Task: estimate the PET-OMAD-S (machine-learned potential) result for RePt9 (P-6m2).
Answer: atomic volume 15 Å³/atom

Q: What does PBE give for Zn5Sn (R32) (at 5 GPa)?
A: The atomic volume is 17 Å³/atom.

Task: estimate the PBEsol result for Ti2WPtSi4 (Pm) (at 4 GPa).
Answer: atomic volume 14 Å³/atom

Experiment gives Ca (Fm-3m) a volume of 43.63 Å³/atom (299 K, diffraction).
Task: estimate the PET-OMAD-S (machine-learned potential) result for α-calcium metal.
Answer: atomic volume 40 Å³/atom

Task: estimate the PBE result for In2Tl (#191).
Answer: atomic volume 29 Å³/atom

Task: estimate the PBE result for CuIn2Al3O8 (Cm).
Answer: atomic volume 11 Å³/atom

Q: What does CHGNet 0.3.0 (machine-learned potential) give for Al3Cu (#12)?
A: The atomic volume is 15 Å³/atom.

Task: estimate the PBE result for InGaAs2N4 (P3m1).
Answer: atomic volume 14 Å³/atom

Task: estimate the MACE-MPA-0 (machine-learned potential) result for Al2GaYO6 (#8).
Answer: atomic volume 12 Å³/atom

Q: What does PBEsol give for SnGeS3Se (#46) (+1.5% equibiaxial strain in (001))?
A: The atomic volume is 23 Å³/atom.

Measurements on GaSe (P63/mmc) find a volume of 24.13 Å³/atom (diffraction).
Task: estimate the revPBE+D3(BJ) result for beta-GaSe (P63/mmc).
Answer: atomic volume 24 Å³/atom

Task: estimate the PBEsol result for Co3Ru3MoTi (#99).
Answer: atomic volume 12 Å³/atom

Q: What does revTPSS give for Ga2PSb (#160) (-3% equibiaxial strain in (0001))?
A: The atomic volume is 23 Å³/atom.

Task: estimate the PBE+U result for V2CuAs2O10 (#14).
Answer: atomic volume 13 Å³/atom

Q: What does CHGNet 0.3.0 (machine-learned potential) give for HfTiV2O8 (P2)?
A: The atomic volume is 12 Å³/atom.

Q: What does LDA give for ZnCd3S4 (#215)?
A: The atomic volume is 23 Å³/atom.

Task: estimate the PBE result for GeTiO3 (Amm2) (at 16 GPa).
Answer: atomic volume 11 Å³/atom

Q: What does SevenNet-l3i5 (machine-learned potential) give for SrCaTa2O6 (Imm2)?
A: The atomic volume is 13 Å³/atom.

Task: estimate the PW91 result for LiMg2 (P63/mmc).
Answer: atomic volume 22 Å³/atom

Task: estimate the PBE result for MoHfN2 (#164).
Answer: atomic volume 11 Å³/atom

When unstrained Li2H2SeO5 (P21) is measured, the volume is 11.30 Å³/atom (293 K, diffraction).
Q: What does MACE-MPA-0 (machine-learned potential) give for Li2H2SeO5 (#4) (-2.4% [001] uniaxial strain)?
A: The atomic volume is 12 Å³/atom.

Task: estimate the PBE result for Co2HfSc (#123) (P4/mmm site ordering, fraction of unlike pairs = 67%).
Answer: atomic volume 16 Å³/atom

Measurements on Cu (Fm-3m) at ambient pressure find a volume of 11.60 Å³/atom (diffraction).
Q: What does MACE-MPA-0 (machine-learned potential) give for Cu (Fm-3m) (at 1.5 GPa)?
A: The atomic volume is 12 Å³/atom.

Q: What does PBE+U give for Al8FeEu2 (#123)?
A: The atomic volume is 19 Å³/atom.